First-principles data

Calculations on stannite-type CZTSe with HSEsol yield an atomic volume of 22.6 Å³/atom. As measured, it has a volume of 22.93 Å³/atom (diffraction).
Calculations on lacunar spinel AlV4S8 (#216) with BLYP yield an atomic volume of 18.9 Å³/atom.
Calculations on CsYHgSe3 (#63) with r2SCAN+rVV10 yield an atomic volume of 30.9 Å³/atom. In the lab, it shows a volume of 30.65 Å³/atom (153 K, diffraction).
Calculations on rock salt magnesium sulphide with HSE06 yield an atomic volume of 17.5 Å³/atom. Measurements on MgS (Fm-3m) find a volume of 17.61 Å³/atom (diffraction).
With r²SCAN, we obtain for C15 ZrV2 an atomic volume of 17.3 Å³/atom. Measurements on it find a volume of 17.09 Å³/atom (diffraction).
With optB88-vdW, we obtain for tetragonal thallium indium diselenide an atomic volume of 28.9 Å³/atom. Measurements on TlInSe2 (I4/mcm) find a volume of 27.77 Å³/atom (diffraction).
With r2SCAN+D3, we obtain for LuAu2 (#139) an atomic volume of 19.4 Å³/atom.
Calculations on ScSI (#59) with SCAN yield an atomic volume of 30.7 Å³/atom.